LiAgAl2Te4 (#82) by HSE06+D3 -> computed minimum vertical gap between the valence and conduction bands 2.85 eV, volumetric mass density 4.94 g/cm3, formation energy ΔEcp relative to the most competing phases -1 meV per atom
K3SbTe3 (#198) by r²SCAN+rVV10 -> computed minimum vertical gap between the valence and conduction bands 1.96 eV
GeNb2O5S (#9) by r²SCANh -> computed minimum vertical gap between the valence and conduction bands 1.86 eV, bandgap calculated with spin–orbit coupling (SOC) 1.73 eV, volumetric mass density 4.79 g/cm3, formation energy ΔEcp relative to the most competing phases 114 meV per atom
W2TeSe3 (#187) by HSE06+D3 -> computed minimum vertical gap between the valence and conduction bands 1.66 eV, bandgap calculated with spin–orbit coupling (SOC) 1.17 eV, volumetric mass density 9.06 g/cm3, formation energy ΔEcp relative to the most competing phases 83 meV per atom
HfSn2O4 (#135) by DFT-HSE06 -> computed minimum vertical gap between the valence and conduction bands 2.68 eV
Tl2Si2O5 (P63/mmc) by DFT-HSE06 -> computed minimum vertical gap between the valence and conduction bands 4.07 eV, volumetric mass density 4.80 g/cm3, formation energy ΔEcp relative to the most competing phases 32 meV per atom
Cs4NaLu3Ta2O12 (#18) by r²SCANh -> computed minimum vertical gap between the valence and conduction bands 4.62 eV, volumetric mass density 6.92 g/cm3, formation energy ΔEcp relative to the most competing phases 57 meV per atom
BaNiO2 (#191) by r²SCAN+U -> computed minimum vertical gap between the valence and conduction bands 1.34 eV
CaMgAl4C4 (#10) by DFT-HSE06 -> computed minimum vertical gap between the valence and conduction bands 2.17 eV
Th3GeO8 (#125) by DFT-HSE06 -> computed minimum vertical gap between the valence and conduction bands 6.07 eV, volumetric mass density 9.16 g/cm3, formation energy ΔEcp relative to the most competing phases 24 meV per atom
SrZnO2 (#62) by DFT-HSE06 -> computed minimum vertical gap between the valence and conduction bands 3.89 eV [measured: SrZnO2 (Pnma): band gap = 3.95 eV (nanostructure, optical absorption edge)]
Li3AlP2 (#64) by DFT-r2SCAN -> computed minimum vertical gap between the valence and conduction bands 1.90 eV [measured: band gap = 2.75 eV (orthorhombic, approximate value)]